DFT results

Pb₂HgSn₃S₆ (C2/m) was studied in DFT-HSE06, where its E_onset (α = 10 μm⁻¹) equals 1.253 eV, its optical reflectance for 589 nm light equals 48.57 %, its real refractive index (589 nm) equals 4.904, its absorption index k at 589 nm equals 1.813, its real refractive index (193 nm) equals 0.961 and its absorption index k at 193 nm equals 2.012.
Pb₅HgS₃Te₃ (P3m1) was studied in r²SCANh, where its E_onset (α = 10 μm⁻¹) equals 1.478 eV, its optical reflectance for 589 nm light equals 50.43 %, its real refractive index (589 nm) equals 5.230, its absorption index k at 589 nm equals 1.841, its real refractive index (193 nm) equals 1.137 and its absorption index k at 193 nm equals 1.612.
silicon tetrachloride (I4̄3m) was studied in DD-r²SCANH, where its E_onset (α = 10 μm⁻¹) equals 11.04 eV, its absorption index k at 589 nm equals 0.000 and its absorption index k at 193 nm equals 0.000.
Within DFT-HSE06, Pb₂H₃Cl (P3̄m1) (on the lattice of Pb2H3Br) is found to have an E_onset (α = 10 μm⁻¹) of 2.560 eV, an optical reflectance for 589 nm light of 28.83 %, a real refractive index (589 nm) of 3.319, an absorption index k at 589 nm of 0.000, a real refractive index (193 nm) of 1.294 and an absorption index k at 193 nm of 2.301.
bismuth trifluoride (Cmcm) was studied in HSE06+D3, where its E_onset (α = 10 μm⁻¹) equals 6.870 eV, its optical reflectance for 589 nm light equals 7.487 %, its real refractive index (589 nm) equals 1.753, its absorption index k at 589 nm equals 0.000, its real refractive index (193 nm) equals 2.266 and its absorption index k at 193 nm equals 0.007. Experiment gives BiF3 (cubic, Fm-3m) a refractive index of 1.74 (at 589 nm).
Within DFT-r2SCAN, Pb₃MoO₆ (C2/m) (-1% biaxial strain in the (001) plane) is found to have an E_onset (α = 10 μm⁻¹) of 2.305 eV, an optical reflectance for 589 nm light of 30.12 %, a real refractive index (589 nm) of 3.421, an absorption index k at 589 nm of 0.190, a real refractive index (193 nm) of 1.895 and an absorption index k at 193 nm of 1.230.
Ge2Bi2S5 (P-3m1) was studied in r²SCAN+rVV10, where its E_onset (α = 10 μm⁻¹) equals 1.553 eV, its optical reflectance for 589 nm light equals 51.33 %, its real refractive index (589 nm) equals 5.294, its absorption index k at 589 nm equals 1.972, its real refractive index (193 nm) equals 0.866 and its absorption index k at 193 nm equals 1.743.
Within evGW@r²SCAN, pyrite-type GeN₂ (-1% uniaxial strain along [111]) is found to have an E_onset (α = 10 μm⁻¹) of 5.375 eV, an optical reflectance for 589 nm light of 17.12 %, a real refractive index (589 nm) of 2.411, an absorption index k at 589 nm of 0.000, a real refractive index (193 nm) of 2.971 and an absorption index k at 193 nm of 0.380.
zinc telluride (P4₂/mnm) (+4.5% shear strain between [110] and [001]) was studied in r²SCAN+D3(BJ), where its E_onset (α = 10 μm⁻¹) equals 2.966 eV, its optical reflectance for 589 nm light equals 27.22 %, its real refractive index (589 nm) equals 3.179, its absorption index k at 589 nm equals 0.080, its real refractive index (193 nm) equals 1.621 and its absorption index k at 193 nm equals 2.516. As measured, unstrained ZnTe (zincblende, F-43m) has a refractive index of 2.8 (at 1030 nm).
Ga2AlN2P (Imm2) (+1% biaxial strain in the (010) plane, other dimensions held) was studied in DFT-HSE06, where its E_onset (α = 10 μm⁻¹) equals 3.773 eV, its optical reflectance for 589 nm light equals 20.73 %, its real refractive index (589 nm) equals 2.671, its absorption index k at 589 nm equals 0.022, its real refractive index (193 nm) equals 2.831 and its absorption index k at 193 nm equals 1.858.
CdPb₃SSe₃ (Amm2) (Pm order) was studied in DFT-HSE06, where its E_onset (α = 10 μm⁻¹) equals 2.016 eV, its optical reflectance for 589 nm light equals 43.09 %, its real refractive index (589 nm) equals 4.740, its absorption index k at 589 nm equals 0.606, its real refractive index (193 nm) equals 0.982 and its absorption index k at 193 nm equals 1.594.
Rb₃IrH₆ (Fm3̄m) (at 3 GPa) was studied in AK13, where its E_onset (α = 10 μm⁻¹) equals 6.391 eV, its optical reflectance for 589 nm light equals 7.335 %, its real refractive index (589 nm) equals 1.743, its absorption index k at 589 nm equals 0.000, its real refractive index (193 nm) equals 2.961 and its absorption index k at 193 nm equals 0.188.
Within DFT-PBEsol, rhombohedral lanthanum aluminate (+4.5% shear strain between [0001] and [11-20]) is found to have an E_onset (α = 10 μm⁻¹) of 4.895 eV, an optical reflectance for 589 nm light of 14.87 %, a real refractive index (589 nm) of 2.255, an absorption index k at 589 nm of 0.000, a real refractive index (193 nm) of 2.446 and an absorption index k at 193 nm of 0.698. As measured, unstrained LaAlO3 (R-3c) has a refractive index of 2 (at 1240 nm, spectroscopic ellipsometry).
MgHg₅Se₆ (R32) was studied in MGGAC, where its E_onset (α = 10 μm⁻¹) equals 2.007 eV, its optical reflectance for 589 nm light equals 25.75 %, its real refractive index (589 nm) equals 2.952, its absorption index k at 589 nm equals 0.535, its real refractive index (193 nm) equals 1.958 and its absorption index k at 193 nm equals 1.354.
ordered Cs₀.₅Rb₀.₅LaO₂ (P6̄m2) was studied in DFT-r2SCAN, where its E_onset (α = 10 μm⁻¹) equals 4.615 eV, its optical reflectance for 589 nm light equals 11.16 %, its real refractive index (589 nm) equals 2.003, its absorption index k at 589 nm equals 0.000, its real refractive index (193 nm) equals 2.257 and its absorption index k at 193 nm equals 0.826.
Within TASK, Mg₂Al₂O₅ (P6₃/mmc) is found to have an E_onset (α = 10 μm⁻¹) of 6.968 eV, an optical reflectance for 589 nm light of 5.079 %, a real refractive index (589 nm) of 1.582, an absorption index k at 589 nm of 0.000, a real refractive index (193 nm) of 1.787 and an absorption index k at 193 nm of 0.038.
PbGeAs₂ (I4̄2d) was studied in LAK (remark: doubtful: it relaxed to a cell whose proportions differ from the given one's by over 8%), where its E_onset (α = 10 μm⁻¹) equals 1.081 eV, its optical reflectance for 589 nm light equals 47.78 %, its real refractive index (589 nm) equals 3.809, its absorption index k at 589 nm equals 2.460, its real refractive index (193 nm) equals 0.932 and its absorption index k at 193 nm equals 2.105.
Within r²SCAN+rVV10, SnZnSi₂O₆ (R3) is found to have an E_onset (α = 10 μm⁻¹) of 3.280 eV, an optical reflectance for 589 nm light of 11.29 %, a real refractive index (589 nm) of 2.012, an absorption index k at 589 nm of 0.000, a real refractive index (193 nm) of 1.706 and an absorption index k at 193 nm of 0.547.
coesite (silica) (+1% biaxial strain in the (100) plane) was studied in DFT-PBEsol, where its E_onset (α = 10 μm⁻¹) equals 7.398 eV, its optical reflectance for 589 nm light equals 6.089 %, its real refractive index (589 nm) equals 1.655, its absorption index k at 589 nm equals 0.000, its real refractive index (193 nm) equals 1.898 and its absorption index k at 193 nm equals 0.004. Experimentally, unstrained SiO2 (coesite, monoclinic, C2/c) has a refractive index of 1.599 (at 589 nm).
Ba3PSb (Pmmn) was studied in TASK, where its E_onset (α = 10 μm⁻¹) equals 2.602 eV, its optical reflectance for 589 nm light equals 24.05 %, its real refractive index (589 nm) equals 2.922, its absorption index k at 589 nm equals 0.088, its real refractive index (193 nm) equals 1.534 and its absorption index k at 193 nm equals 1.692.
Within DFT-r2SCAN, LiNbCoAl (F4̄3m) (-2.4% uniaxial strain along [110]) is found to have an E_onset (α = 10 μm⁻¹) of 1.419 eV, an optical reflectance for 589 nm light of 67.19 %, a real refractive index (589 nm) of 6.956, an absorption index k at 589 nm of 4.637, a real refractive index (193 nm) of 1.953 and an absorption index k at 193 nm of 1.897.
Within DFT-r2SCAN, ordered Mg₀.₅Cd₀.₅Se (Amm2) (+1% biaxial strain in the (100) plane) is found to have an E_onset (α = 10 μm⁻¹) of 3.210 eV, an optical reflectance for 589 nm light of 19.40 %, a real refractive index (589 nm) of 2.564, an absorption index k at 589 nm of 0.145, a real refractive index (193 nm) of 2.271 and an absorption index k at 193 nm of 1.439.
Within DFT-r2SCAN, AgBGeS₄ (I4̄) is found to have an E_onset (α = 10 μm⁻¹) of 2.535 eV, an optical reflectance for 589 nm light of 25.26 %, a real refractive index (589 nm) of 3.021, an absorption index k at 589 nm of 0.000, a real refractive index (193 nm) of 2.475 and an absorption index k at 193 nm of 1.748.
Pb₂HgO₂Cl₂ (C2/m) was studied in r²SCAN+rVV10, where its E_onset (α = 10 μm⁻¹) equals 3.511 eV, its optical reflectance for 589 nm light equals 17.04 %, its real refractive index (589 nm) equals 2.406, its absorption index k at 589 nm equals 0.000, its real refractive index (193 nm) equals 2.223 and its absorption index k at 193 nm equals 1.228.